DFT results

vdW-DF2 run on wurtzite InN in P63mc, -2.4% uniaxial strain along [11-20] finished: strain energy per atom = 4.503 meV atom⁻¹, stress along the uniaxial loading direction (positive for tension) = -3.461 GPa
DD-r2SCANH run on Cd3ZnS3Te in Pm, +1% biaxial strain in the (010) plane finished: calculated min. direct gap = 2.054 eV
PET-OMat-S (machine-learned potential) run on InGa2P3 in I-4m2, -1.2% biaxial strain in the (001) plane finished: strain energy per atom = 2.280 meV atom⁻¹, avg. in-plane stress (+ = tension) = -1.369 GPa
TASK run on β-TaNO finished: calculated min. direct gap = 3.007 eV; vs expt.: smallest direct gap = 2.67 eV (powder, optical)
DD-r2SCANH run on Fr6Se2IBr in P-6m2, +2% biaxial strain in the (0001) plane, other dimensions held finished: calculated band gap Eg = 3.22 eV
HISS run on ZrRuGa in P-62m finished: calculated band gap Eg = 0.00 eV
DFT-r2SCAN run on ScAlN2 in P2/m finished: a = 5.270 angstrom, cell length b = 3.036 angstrom, c-axis length = 7.443 angstrom, crystal density = 4.182 g/cm^3, average nearest-neighbour interatomic distance = 2.099 angstrom, conventional unit cell angle β = 90.41 deg
DFT-HSE06 run on GaAl5SbAs5 in P3m1, -1.5% biaxial strain in the (0001) plane (remark: without LO-TO splitting) finished: highest phonon wavenumber at q = 0 (without LO–TO splitting) = 399 1/cm
mBEEF run on HfTiZnCu in P4mm, on the lattice of HfTiAuCu finished: density of states within about 0.2 eV of the Fermi energy = 0.381 states/eV per atom, mean Fermi speed = 4.680 10⁵ m/s
PET-OMat-S (machine-learned potential) run on ZrIr2Pt in P4/mmm finished: lowest zone-center optical phonon frequency (negative if imaginary) = 124.7 1/cm
DFT-r2SCAN run on Ti4PdAu in Cmmm finished: lowest zone-center optical phonon frequency (negative if imaginary) = -43.68 1/cm
DFT-r2SCAN run on BaGaInS4 in P4/nbm finished: average electron effective mass = 0.43 m0